Calculated properties

Q: What does rev-vdW-DF2 give for a two-dimensional structure of CdGeSe2 (space group R3m) (4 layers)?
A: The calculated band gap is 0.0 eV.

Task: estimate the HSE06 hybrid DFT result for β-I2Pt (space group P2_1/c).
Answer: calculated band gap 1.9 eV

Q: What does PBE0@PBE give for the (010) facet of O5Ta2 (space group Cmmm) (6.5 Å film)?
A: The calculated band gap is 4.5 eV.
In the lab, bulk O5Ta2 (phase not stated) shows a band gap of 3.9 eV.

Task: estimate the DFT (PBEsol) result for a (001) slab of NSc (about 14 Å thick).
Answer: calculated band gap 0.0 eV

Task: estimate the GLLB-SC result for the (010) facet of CdSSeZn (space group Pmc2_1) (7.0 Å film).
Answer: calculated band gap 3.1 eV
In the lab, Cd0.5Zn0.5S0.5Se0.5 (wurtzite, P63mc) shows a band gap of 2.43 eV (film, 300 K, optical transmission).

Q: What does HSE06@PBE give for BeTe (space group F-43m)?
A: The calculated band gap is 2.6 eV.
As measured, BeTe (F-43m) has a band gap of 2.7 eV (zincblende).

Q: What does DFT (PBEsol) give for a (010) slab of O2Zr (about 8 Å thick)?
A: The calculated band gap is 2.2 eV.

Task: estimate the DFT (PBE) result for the (11-20) surface of β-MoSi2 (space group P6222) (6.1 Å film).
Answer: calculated band gap 0.0 eV

Q: What does DFT (PBEsol) give for the (111) facet of cuprite (Cu2O) (12.2 Å film)?
A: The calculated band gap is 0.5 eV.
In experiments on bulk Cu2O (Pn-3m), the band gap is 2.1 eV (298 K).

Task: estimate the HSE06@PBE result for GaInP2 (space group Pmn2_1).
Answer: calculated band gap 1.8 eV
When GaInP2 (alloy, F-43m) is measured, the band gap is 1.9 eV (295 K).

Task: estimate the PBE0 result for AlGaInO6Sc (space group R3).
Answer: calculated band gap 5.8 eV

Q: What does DFT (PBEsol) give for the (11-20) facet of AlO4ScZn (space group R3m) (8.0 Å film)?
A: The calculated band gap is 3.0 eV.

Q: What does r2SCAN meta-GGA give for the (10-10) surface of NaLaTe2 (space group R-3m) (6.6 Å film)?
A: The calculated band gap is 1.6 eV.

Task: estimate the HSE06@PBE result for a two-dimensional structure of MoSe4W (space group Pmma) (3 layers).
Answer: calculated band gap 1.4 eV
When Mo0.5W0.5Se2 (monolayer, P63/mmc) is measured, the optical gap is 1.57 eV (monolayer, 300 K, photoluminescence).

Task: estimate the r2SCAN meta-GGA result for the (001) facet of scheelite-type GeHfO4 (10.5 Å film).
Answer: calculated band gap 4.4 eV

Task: estimate the HSE03 result for HfTiO4 (space group Pc).
Answer: calculated band gap 4.2 eV
As measured, HfTiO4 (orthorhombic, Pbcn) has an optical gap of 3.42 eV (film, annealed, indirect allowed transition, XPS Hf:Ti 0.38:0.62, optical absorption).

Q: What does HSEsol give for the (10-10) surface of GaSc2N3 (space group P-3m1) (10.9 Å film)?
A: The calculated band gap is 2.0 eV.

Q: What does DFT (PBE) give for the (001) surface of rock-salt ZnO (space group Fm-3m) (4.3 Å film)?
A: The calculated band gap is 0.8 eV.
As measured, bulk ZnO (P63mc) has a band gap of 3.34 eV.

Q: What does HSE06@PBE give for the (010) facet of AlAs4Ga3 (space group Cm) (6.1 Å film)?
A: The calculated band gap is 0.9 eV.
In the lab, Ga0.75Al0.25As (alloy, F-43m) shows a band gap of 1.81 eV (film, 300 K, direct, reflectivity).

Task: estimate the DFT (PBEsol) result for LaS3Sc2 (space group Immm).
Answer: calculated band gap 0.0 eV

Task: estimate the DFT (PBEsol) result for Al2AsGaP2 (space group Imm2).
Answer: calculated band gap 1.3 eV

Q: What does r2SCAN+D3(BJ)-ATM give for the (010) facet of Al6MoTi (space group C2/m) (9.5 Å film)?
A: The calculated band gap is 0.0 eV.

Q: What does PBE0@PBE give for the (010) surface of Al2Se3 (space group Cc) (13.4 Å film)?
A: The calculated band gap is 3.6 eV.
Experimentally, bulk Al2Se3 (Cc) has a band gap of 3.1 eV.

Task: estimate the HSE03 result for W3MoO8 (space group Imm2).
Answer: calculated band gap 1.2 eV

Q: What does revPBE+D3(BJ) give for cubic Na3SbSe4 (space group I-43m)?
A: The calculated band gap is 0.9 eV.

Task: estimate the WC result for a (110) slab of O7Si2Y2 (about 11 Å thick).
Answer: calculated band gap 4.2 eV

Task: estimate the HSE06 hybrid DFT result for the (110) facet of rock salt CaSe (4.2 Å film).
Answer: calculated band gap 3.3 eV
As measured, bulk CaSe (NaCl type, Fm-3m) has a band gap of 3.85 eV (single crystal, 2 K, indirect, X conduction band to Gamma valence band).

Task: estimate the r2SCAN meta-GGA result for the (010) facet of GaIn2N4Y (space group Cm) (7.1 Å film).
Answer: calculated band gap 1.2 eV

Task: estimate the optB88-vdW result for the (010) surface of GeSi2N4 (space group P21/m) (4.4 Å film).
Answer: calculated band gap 0.6 eV

Q: What does r2SCAN meta-GGA give for the (110) facet of cubic CZr (6.6 Å film)?
A: The calculated band gap is 0.0 eV.

Task: estimate the optB86b-vdW result for MoS2Te2W (space group Pm).
Answer: calculated band gap 0.0 eV

Task: estimate the HSE06@PBE result for the (11-20) facet of Ag2BrI (space group R3m) (8.9 Å film).
Answer: calculated band gap 2.8 eV